Simulation summary

Task: estimate the DFT-PBEsol result for Ce2GaSb4As (I4mm) (-3.6% biaxial strain in the (001) plane, other dimensions held) (remark: doubtful).
Answer: DOS within ~0.2 eV of E_F 0.819 states/eV per atom

Q: What does DFT-PBE give for GaAlN2 (P3m1) ([0001], [1-100] shear strain component = +4.5%)?
A: The average nearest-neighbor distance is 1.923 Å, the shortest N–neighbor distance in the first coordination shell is 1.910 Å and the distance from N to its farthest first-shell neighbor is 1.988 Å.

Q: What does DFT-PBEsol give for TiGe2O6 (C2) (+0.75% biaxial strain in the (001) plane)?
A: The distance from Ti to its farthest first-shell neighbor is 1.808 Å and the relative change in the (001) interplanar spacing is -0.222 %.

Task: estimate the DFT-PBE result for AuAg3 (Cmmm) (+3% uniaxial strain along [001]).
Answer: unit-cell edge length a 5.901 Å, lattice parameter b 8.121 Å, lattice parameter c 2.995 Å, mass density 12.04 g/cm³, average nearest-neighbor distance 2.922 Å and shortest Ag–neighbor distance in the first coordination shell 2.922 Å

Task: estimate the PBEsol0 result for Cd4Mn2S3Se3 (P3m1) (in the Cd4Zn2S3Se3 lattice).
Answer: theoretical energy band gap 2.07 eV

Q: What does DFT-PBE give for NaLi2CuTiSe4 (P-42m) (-1% biaxial strain in the (001) plane)?
A: The energy relative to the unstrained structure is 0.851 meV/atom and the average in-plane stress (tensile positive) is -0.502 GPa.

Q: What does MACE-MPA-0 (machine-learned potential) give for Ba2TaHfO6 (P4/mmm)?
A: The B_0 is 156 GPa.

Q: What does DFT-PBEsol give for TaWC (P3m1) (on the lattice of TaNbC)?
A: The DOS within ~0.2 eV of E_F is 0.356 states/eV per atom, the average band velocity magnitude at E_F is 6.508 10⁵ m/s, the free-carrier plasma energy averaged over all directions is 5.604 eV, the free-carrier plasma energy in the ab plane is 5.426 eV, the ρ_0λ averaged over transport directions is 11.10 10⁻¹⁶ Ω m² and the ρ_0λ within the basal plane is 11.63 10⁻¹⁶ Ω m².

Task: estimate the DFT (LDA) result for AuAg2CuIn (R3m) (remark: doubtful: it includes the strain energy of another functional's geometry).
Answer: formation energy per atom 0.12 eV/atom

Q: What does PBE+rVV10L give for Cu2Sb (P4/nmm) (-1.5% biaxial strain in the (001) plane)?
A: The DOS within ~0.2 eV of E_F is 0.319 states/eV per atom.

When unstrained FeCoPdNi (alloy, Fm-3m) is measured, the saturation moment per atom is 1.453 μB (50 K, isothermal magnetization).
Q: What does DFT-PBEsol give for FeCoPdNi (Pmmm) (in the FePtPdNi lattice)?
A: The magnetization M is 1.44 μ_B/atom.

Q: What does PBEsol+SOC give for Cd2SSe (P4/mmm) (+1.6% uniaxial strain along [001])?
A: The theoretical energy band gap is 0.00 eV.